Simulation summary

HSE06+D3(BJ) gives Mo3NbSe8 [P-6m2] (remark: doubtful: it includes the strain energy of another functional's geometry) a formation energy of -0.78 eV per atom. r2SCAN predicts that Hg3SbI3 [Pm] has a formation energy of -0.36 eV per atom. LDA gives Hf2C3 [Cmcm] (remark: doubtful: it includes the strain energy of another functional's geometry) a formation energy of -0.11 eV per atom. LDA predicts that lithium hexafluoroantimonate [Fm-3m] has a formation energy of -2.72 eV per atom. PBEsol gives GaEr3O [Pm-3m] a formation energy of -1.58 eV per atom. LDA predicts that Ni2FeGe [Fm-3m] has a formation energy of -0.15 eV per atom. Experimentally, Ni2FeGe (alloy, Pm-3m) has a formation enthalpy of -103.2 kJ/mol (high-temperature direct reaction calorimetry). PET-OMAD-S (machine-learned potential) predicts that HgCuAgSiSe4 [I-4] has a formation energy of -0.25 eV per atom. MACE-MPA-0 (machine-learned potential) gives Al2InBN4 [Cm] a formation energy of -0.67 eV per atom. r2SCAN predicts that PtRu2NiGe4 [Pm] has a formation energy of -0.32 eV per atom. SevenNet-l3i5 (machine-learned potential) gives RuMnLaP2 [F222] a formation energy of -0.96 eV per atom. RPA@r2SCAN gives Cu2MgO3 [Cmmm] a formation energy of -1.21 eV per atom. LDA predicts that CoSc2SiGe [C2/m] (remark: doubtful: it includes the strain energy of another functional's geometry) has a formation energy of -0.93 eV per atom. MACE-MPA-0 (machine-learned potential) predicts that BiLa6SbSe6 [Cm] has a formation energy of -1.72 eV per atom. r2SCAN gives Mo2Nb4Si3Ge [Imma] a formation energy of -0.53 eV per atom. LDA gives Sn4ZrS7Se3 [P3m1] (remark: doubtful: it includes the strain energy of another functional's geometry) a formation energy of -0.67 eV per atom. MACE-MPA-0 (machine-learned potential) predicts that Ag2BaSiS3Se [P21] has a formation energy of -0.87 eV per atom. MACE-MPA-0 (machine-learned potential) predicts that Pb3Hg2S5 [I4/mmm] has a formation energy of -0.30 eV per atom. HSE06 predicts that Sn5Cd2S7 [R3m] (remark: doubtful: it includes the strain energy of another functional's geometry) has a formation energy of -0.32 eV per atom. r2SCAN+SOC gives AuPd4Ba2Sb3 [P-4m2] a formation energy of -0.80 eV per atom. LDA predicts that Mg2Hg2Se3S [Pm] (remark: doubtful: it includes the strain energy of another functional's geometry) has a formation energy of -0.74 eV per atom. SCAN+rVV10 predicts that TlLiZnS2 [I-4m2] has a formation energy of -0.95 eV per atom. PET-OMat-S (machine-learned potential) gives NiTiGe [P-6m2] a formation energy of -0.58 eV per atom. r2SCAN predicts that Sn2PtNiSr [P4/nmm] has a formation energy of -0.65 eV per atom. HSE06 predicts that Cd4Rh2Mn [P4/mmm] has a formation energy of -0.15 eV per atom. SevenNet-0 (machine-learned potential) gives Mn4CrSi3 [I4/mcm] a formation energy of -0.39 eV per atom. MACE-MPA-0 (machine-learned potential) predicts that Zn2K2STeSe [Cm] has a formation energy of -0.90 eV per atom. revTPSS gives Pt5NiZn4 [P4/mmm] (remark: doubtful: it includes the strain energy of another functional's geometry) a formation energy of -0.44 eV per atom. vdW-DF-C09 gives InAgMg5 [P4/mmm] a formation energy of -0.09 eV per atom. PBEsol predicts that Sr3CuMoO6 [C2/c] has a formation energy of -2.34 eV per atom. PBEsol gives Sb4SiSe8 [F-43m] a formation energy of -0.26 eV per atom. r2SCAN gives CdPt2W [P4/mmm] a formation energy of -0.32 eV per atom. HSE06 gives MoWNbS6 [P3m1] (remark: doubtful: it includes the strain energy of another functional's geometry) a formation energy of -0.98 eV per atom.